Calculated properties

We ran GGA-PBE on A15 V3Sn and found that its modulus of rigidity is 15 GPa and its modulus of elasticity is 44 GPa.

We ran r2SCAN with independent particles and G0W0's gap on Ca3P3N7 [P2/c] (gap: G0W0, wavelength: 589, thickness: 500) and found that its spread in the absorption edge across light polarizations is 0.21 eV, its absorption coefficient at 589 nm is 0.00 per μm, its maximum theoretical power conversion efficiency (PCE) of a solar absorber layer 500 nm thick is 0.0 %, its ε_∞ (IPA) is 3.94 and its ν_d is 43.9.

When ZnCN2 [P3_121] is calculated with r2SCAN+rVV10, the atomic volume is 13.9 A^3/atom. Experimentally, ZnCN2 (I-42d) has a volume of 13.16 Å³/atom (293 K, diffraction).

We ran HSE on CuAlSi2P4 [I-42m] and found that its computed minimum direct energy gap is 1.25 eV.

We ran r²SCAN on LaCo4B [P6/mmm] (no spin) and found that its ΔH_f is 0.04 eV per atom.

We ran the RPA on formation and cohesion (on PBEsol's orbitals) on TcSi [Pm-3m] and found that its energy of formation from the elements within the RPA is -0.37 eV per atom and its RPA atomization energy per atom is 5.96 eV per atom.

When CaBe2(BO3)2 [P-1] is calculated with derived from r2SCAN and from AFQMC on cohesion (with the RPA's size correction), the cohesive energy per unit volume (AFQMC) is 0.672 eV/Å³.

We ran HSE on Mg3PoSe2 [Imm2] and found that its computed minimum direct energy gap is 2.15 eV.

When LiBe5H11 [C222_1] (compare: mixture) is calculated with BEEF-vdW, the BEEF-vdW formation energy is -0.090 eV per atom, the BEEF-vdW ensemble standard deviation of the formation energy is 0.167 eV per atom, the ensemble spread of the energy of decomposition into competing phases is 3 meV atom⁻¹ and the fraction of ensemble samples in which its formation from the competing phases is energetically favourable is 0.0 %.

We ran r²SCAN on KSrCuMoO6 [F-43m] and found that its largest local moment is 0.98 μ_B, its saturation magnetization is 0.00 T and its energetic preference for ferromagnetism over the lowest-lying alternative ordering is -138.7 meV per magnetic atom.

We ran HSE on Li2ZnSiO4 [Pmn21] and found that its computed band-gap energy is 5.88 eV.

We ran BEEF-vdW on Mn3As2 [Ibam] (compare: mixture) and found that its BEEF-vdW formation energy is -0.177 eV per atom, its BEEF-vdW ensemble standard deviation of the formation energy is 0.214 eV per atom, its ensemble spread of the energy of decomposition into competing phases is 104 meV atom⁻¹ and its fraction of ensemble samples in which its formation from the competing phases is energetically favourable is 29 %.